First-principles data

## tetragonal Mo5Si3
r2SCAN results
mean atomic volume: 14.2 Å³ per atom
observed: volume = 14.17 Å³/atom (diffraction)

## cubic perovskite CaZrO3
HSE06 results
mean atomic volume: 13.8 Å³ per atom
observed: volume = 12.99 Å³/atom (diffraction)

## C14 Laves phase TaFe2
LAK results
mean atomic volume: 14.4 Å³ per atom

## thenardite (Na2SO4)
HSE06+D3 results
mean atomic volume: 12.1 Å³ per atom
observed: volume = 12.67 Å³/atom (diffraction)